Simulation summary

At the PBEsol level, CdSiP2 in R3m shows a formation energy of 0.00 eV per atom. In experiments on CdSiP2 (I-42d), the formation enthalpy is -108.8 kJ/mol.

According to AM05, TiCoGe in P-62m has a net magnetic moment of 0.00 μB per atom.

At the HSE06@PBE level, the (001) surface of rock-salt RbF in Fm-3m (14.0 Å film) shows a calculated band gap of 6.81 eV. In the lab, bulk RbF (Fm-3m) shows a band gap of 10.3 eV.

According to LDA, the (100) surface of Co3Pd in Imm2 (6.4 Å film) has a net magnetic moment of 1.43 μB per atom.

At the HSE06 level, Zn$_\text{Mg}$ (q = 0) in Mg$_2$ZnO$_3$ in Immm (+1.5% biaxial strain in the (001) plane (cubic {110}), 30-atom supercell) shows a calculated widest gap near the Fermi level of 4.258 eV and a calculated gap between filled and empty levels of 4.258 eV.

According to PBE, LiNa$_2$AgO$_2$ in C2/c (remark: doubtful) has a hole mass (harmonic mean over directions) of 2.277 m_e.

At the PBE level, a (001) film of FeSb2 (about 8 Å thick, with Ni for the outermost Fe) shows a density of states within about 0.2 eV of the Fermi level of 0.886 states/eV per atom, a spin polarisation near the Fermi level of -33.54 % and a largest spin moment on one atom of 1.575 μB.

According to PW91, zinc-blende Si$_{0.5}$Ge$_{0.5}$(110) surface in F$\bar{4}$3m (H-terminated 9.8 Å slab) has an ionization potential of 4.60 eV.

According to HSE06, CsCl-type rubidium iodide has a calculated smallest direct gap of 4.881 eV. As measured, RbI (Fm-3m) has an optical gap of 5.7 eV (lowest absorption peak).

According to PBEsol, Zr$_\text{Nb}$ in NbCo$_2$Ni in P4/mmm (25% Zr-doped) has a density of states within about 0.4 eV of the Fermi level of 0.793 states/eV per atom, a net spin moment of the cell of 3.871 μB and a largest spin moment on one atom of 0.535 μB.

At the MACE-MPA-0+D3(BJ) (machine-learned potential) level, ScAlTaNbO$_8$ in Cm shows a volume of 13.0 Å³ per atom.

According to HSE06@PBE, Na2ZnGeO4 in C2/m has a calculated smallest direct gap of 3.642 eV.

According to LDA, rucklidgeite (PbBi$_2$Te$_4$) has a calculated widest gap near the Fermi level of 0.393 eV and a calculated gap between filled and empty levels of 0.393 eV. In the lab, it shows a band gap of 0.23 eV (an indirect gap, at 17 K, by angle-resolved photoemission, on a single crystal).

According to r2SCAN+rVV10, a (001) film of Fe3Ni2 (about 13 Å thick ({100} on the underlying tetragonal axes), with Pd for the outermost Ni) has a net magnetic moment of 1.91 μB per atom.

At the PBEsol level, the (110) surface of LaSO in Cmce (8.0 Å film) shows a surface energy of 0.96 J/m².

At the PBEsol level, the (10-10) surface of PbCa2F6 in P-3m1 (6.8 Å film) shows a surface energy of 0.57 J/m².